Simulation summary

compound  symmetry  case  observed  method  remark  result
hexagonal titanium chromium molybdenum nitride Ti$_3$CrMo$_2$N$_6$  P$\bar{6}$  -1.5% biaxial strain in the (0001) plane  -  DFT (PBEsol)  -  net moment 0.02 μB/atom
cubic Ta-Ti compound TaTi$_3$  Fm$\bar{3}$m  -  -  DFT (PBEsol)  doubtful  energy of formation 0.09 eV/atom
hexagonal ordered Ta$_{0.4}$Nb$_{0.6}$N  P$\bar{6}$m2  +1.6% biaxial strain in the (0001) plane  -  DFT (PBEsol)  -  calculated band gap 0.00 eV
cubic Ge$_7$C  P$\bar{4}$3m  -  -  AM05  doubtful: it includes the strain energy of another functional's geometry  energy of formation 0.33 eV/atom
2H-WSe$_2$  -  +3% biaxial strain in the (0001) plane  unstrained WSe2 (P63/mmc): highest zone-centre phonon 310 cm⁻¹ (resonant Raman scattering)  GFN1-xTB (tight binding)  without LO-TO splitting  top optical phonon 298 cm-1
monoclinic ordered Sn$_{0.25}$Ge$_{0.25}$Si$_{0.5}$O$_2$  Pm  -  -  DFT (PBE)  -  hole mass (harmonic mean over directions) 1.457 m_e
Ga4P3As  Amm2  -  -  DFT-LDA  -  volume 20.4 Å³/atom
monoclinic ordered Zr$_{0.25}$Ti$_{0.75}$O$_2$  P2/m  -3% biaxial strain in the (100) plane  -  GFN1-xTB (tight binding)  -  hole mass (harmonic mean over directions) 1.066 m_e; energy relative to the unstrained cell 13.13 meV/atom; mean in-plane stress, positive in tension -7.118 GPa
monoclinic ordered Mg$_{0.5}$Zn$_{0.5}$SnO$_3$  Pm  +0.5% uniaxial strain along [010]  -  DFT (PBEsol)  -  mean electron mass 0.15 m_e
monoclinic Ni$_3$PtGe$_2$Si$_2$  Pm  -  -  MACE-MPA-0 (machine-learned potential)  -  energy of formation -0.42 eV/atom
TiRuO4  P-421m  -1% biaxial strain in the (100) plane  -  MACE-MPA-0 (machine-learned potential)  -  energy relative to the unstrained cell 1.153 meV/atom; mean in-plane stress, positive in tension -1.698 GPa
trigonal Sc$_2$Ge$_2$Te$_5$  P$\bar{3}$m1  at 8 GPa  -  GW (G0W0@PBE)  -  calculated band gap 0.41 eV
CoAg  P-6m2  -  -  rSCAN  doubtful  net moment 0.93 μB/atom
rhombohedral ordered ZnS$_{0.5}$Se$_{0.5}$  R3m  -  -  DFT (PBEsol)  -  calculated band gap 1.43 eV
monoclinic TaNSe  C2/m  -  -  HSE06@PBE  -  calculated band gap 1.21 eV
cubic ordered Al$_{0.75}$In$_{0.25}$N  P$\bar{4}$3m  at 1.5 GPa  -  PET-MAD-S 1.6 (machine-learned potential)  without LO-TO splitting  top optical phonon 711 cm-1
cubic lead hafnium oxide PbHfO$_3$  Pm$\bar{3}$m  on the lattice of PbTiO3  unstrained PbHfO3 (perovskite, Pbam): band gap 3.4 eV (optical measurement)  mBJ  -  calculated band gap 3.58 eV
hexagonal Sn$_2$KNF$_2$  P$\bar{6}$m2  at 2 GPa  -  rev-vdW-DF2  -  volume 17.7 Å³/atom
rhombohedral ordered K$_{0.5}$Li$_{0.5}$TaO$_3$  R3  +2% uniaxial strain along [0001]  -  mBJ  -  calculated smallest direct gap 4.141 eV
GeSb2SeTe3  R3m  -1.6% biaxial strain in the (0001) plane  -  rev-vdW-DF2  -  strain normal to the (0001) plane 1.857 %
HgGeSe2  Pmn21  +2.4% biaxial strain in the (001) plane  -  PET-MAD-S 1.6+D3(BJ) (machine-learned potential)  doubtful: it relaxed to a cell whose proportions differ from the given one's by over 8%  volume 25.7 Å³/atom
orthorhombic indium vanadium oxide InVO$_4$  Cmmm  -  InVO4 (Cmcm): volume 13.53 Å³/atom (diffraction)  DFT (PBEsol)  -  volume 11.2 Å³/atom
cubic ordered Mg$_{0.5}$Zn$_{0.5}$Rh$_2$O$_4$  F$\bar{4}$3m  -  -  DFT (PBEsol)  doubtful  energy of formation -1.08 eV/atom
trigonal magnesium zinc oxide MgZn$_2$O$_3$  P3m1  on the lattice of CdZn2O3  -  DFT (PBEsol)  -  mean electron mass 0.19 m_e